At the DFT-r2SCAN level, SrCaTiO4 (space group Cmcm) shows a ΔE_f of -3.37 eV/atom.
At the vdW-DF-C09 level, GePdTi (space group #62) (at 10 GPa) shows an average DOS within approximately ±0.4 eV of the Fermi level of 0.428 states/eV per atom.
According to SCAN+rVV10, AlLiSe₄Zn₂ (space group #82) has a harmonic mean of the directional hole effective masses of 0.480 m_e.
According to DFT-PBEsol, CGa₃Nb₅ (space group #193) has an average volume per atom of 15.1 Å³ per atom.
According to DFT-PBEsol, Al₅PdY (space group #123) has a ΔE_f of -0.54 eV/atom.
At the DFT-r2SCAN level, NbTi₅ (space group #38) (-2% uniaxial strain along [001]) shows an a-axis lattice constant of 4.415 Å, a b-axis lattice constant of 3.316 Å, a unit cell dimension c of 14.19 Å, a mass density of 5.311 g/cm3, a mean nearest-neighbour (NN) spacing of 2.801 Å and a minimum distance from Nb to its nearest neighbors of 2.793 Å.
According to DFT-HSE06, Al₆Si₅ (space group #167) (at 15 GPa) has a calculated E_g (direct) of 1.437 eV and a harmonic mean of the directional hole effective masses of 0.362 m_e.
According to DFT (LDA), Ta9Ir (space group C2/m) (+2% uniaxial strain along [010], other dimensions held) has an average DOS within approximately ±0.2 eV of the Fermi level of 0.931 states/eV per atom.
According to DFT-HSE06, Ba₂RhSe₆Zn (space group #225) has a magnetic moment of 0.30 μB/atom.
According to optB88-vdW, As₂GaIn (space group #156) has an average volume per atom of 26.9 Å³ per atom.
According to DFT-PBEsol, S₃SeSn₄ (space group #6) (-2.4% biaxial strain in the (010) plane) has a strain energy of 6.411 meV per atom and an average of the two in-plane principal stresses (tension taken as positive) of -1.860 GPa.
At the SevenNet-0 (machine-learned potential) level, CGaOY (space group #166) shows an average volume per atom of 13.9 Å³ per atom.
According to rev-vdW-DF2, Se₆TiWZr (space group #8) has an average volume per atom of 21.9 Å³ per atom.
At the DFT-PBEsol level, I₃O₉Y (space group #14) shows a Voigt–Reuss–Hill shear modulus of 25.59 GPa, a Young's modulus (Voigt–Reuss–Hill average) of 60.14 GPa, a VRH Poisson's ratio of 0.175, a speed of sound (longitudinal, polycrystalline) of 3.451 km/s and a transverse acoustic velocity v_T in polycrystalline form of 2.166 km/s.
At the DFT-PBEsol level, H₂KO₆RbS₂ (space group #1) (+3% uniaxial strain along [001], other dimensions held) shows an electron effective mass of 1.43 m_e.
At the GW (G₀W₀@r2SCAN) level, MgNa2SnS4 (space group P-42m) (on the lattice of MgAg2SnS4) shows a calculated E_g of 3.84 eV.
At the PET-MAD-S 1.6 (machine-learned potential) level, SSn₅Te₄ (space group #44) (at 6 GPa) shows an average volume per atom of 27.8 Å³ per atom.
Measurements on SrZnO2 (Pnma) find a band gap of 3.95 eV (nanostructure, optical absorption edge). According to TASK, strontium zinc oxide (SrZnO₂) (space group #166) (+2% biaxial strain in the (10-10) plane, other dimensions held) has a calculated E_g (direct) of 4.296 eV.
According to r2SCAN+D3(BJ), Pt₅SSe₄Te₅ (space group #156) (-0.5% biaxial strain in the (0001) plane) has an a-axis lattice constant of 3.869 Å, a unit cell dimension c of 25.54 Å, a mass density of 9.838 g/cm3, a mean nearest-neighbour (NN) spacing of 2.593 Å, a minimum distance from Se to its nearest neighbors of 2.542 Å and a longest Se–neighbour distance in the first coordination sphere of 2.574 Å.
At the DFT (LDA) level, C₄H₄O₂ (space group #4) (remark: doubtful) shows a harmonic mean of the directional hole effective masses of 3.307 m_e.
According to DFT-PBEsol, Ni₂RhW (space group #139) (-1% biaxial strain in the (100) plane) has a mean carrier speed at the Fermi energy of 3.262 10⁵ m/s, a strain energy of 2.581 meV per atom and an average of the two in-plane principal stresses (tension taken as positive) of -3.438 GPa.
According to DFT-r2SCAN, Cd₃Mg₂Te₅ (space group #160) (+0.8% biaxial strain in the (0001) plane) has an electron effective mass of 0.13 m_e.
At the DFT-PBEsol level, OSbSe (space group #139) shows an average volume per atom of 18.8 Å³ per atom.
At the DFT-HSE06 level, FeO₆Sc₃ (space group #36) (remark: not the ground state) shows a largest local magnetic moment (spin contribution) of 4.057 Bohr magnetons and a median ħω of optical transitions of 9.509 eV.